Computed values

With PET-MAD-S 1.6 (machine-learned potential), we obtain for cubic CaF<sub>2</sub> (P = 20 GPa) an average lattice thermal conductivity at 300 K of 29.54 W/(m K) and an average κ<sub>L</sub> at 300 K (isotopically pure) of 29.94 W/(m K). As measured, CaF2 (fluorite, Fm-3m) at ambient pressure has a thermal conductivity of 9.71 W/(m K).

With r2SCAN, we obtain for hcp La (P = 2 GPa) a V/N of 35.2 Å³/atom. Experimentally, La (Fm-3m) at ambient pressure has a volume of 37.13 Å³/atom (diffraction).

Calculations on W<sub>2</sub>VTa in P4/mmm with PBEsol yield a formation energy of -0.04 eV/atom.

With PBEsol, we obtain for AlMo<sub>2</sub>Nb in P4/mmm a phonon-limited in-plane resistivity ρ<sub>ab</sub> at 300 K of 80.14 micro-ohm cm, a c-axis resistivity due to electron-phonon scattering at 300 K of 29.91 micro-ohm cm, an electron-phonon coupling strength λ of 1.001 and an electron mean free path λ (300 K) of 2.385 nm.

Calculations on rocksalt RbH in Fm-3m with PBEsol yield a highest zone-center phonon frequency of the computed cell of 579.1 cm^-1, a Poisson's ratio (Voigt–Reuss–Hill average) of 0.206, a polycrystalline P-wave velocity of 2.990 km s⁻¹, a polycrystalline shear wave velocity of 1.819 km s⁻¹ and a θ<sub>D</sub> from the mean sound velocity of 201.9 K.

Calculations on B2 CoAl in Pm-3m (-1% uniaxial strain along [001]) with EAM (force field) yield an energy relative to the unstrained structure of 0.673 meV/atom and an axial stress under uniaxial loading (tensile positive) of -1.978 GPa.

Calculations on Co<sub>2</sub>RhNb in P4/mmm with MACE-MPA-0 (machine-learned potential) yield a C<sub>44</sub> of 144.2 GPa, a Poisson's ratio (Voigt–Reuss–Hill average) of 0.303, a polycrystalline P-wave velocity of 6.329 km s⁻¹, a polycrystalline shear wave velocity of 3.363 km s⁻¹ and a θ<sub>D</sub> from the mean sound velocity of 474.0 K.

Calculations on CdGeN<sub>2</sub> in R3m (constrained to the ZnGeN<sub>2</sub> lattice) with PBEsol yield an average distance from each atom to its closest neighbor of 1.842 angstrom and an average distance from the Cd site to its 4 nearest neighbors of 2.059 angstrom.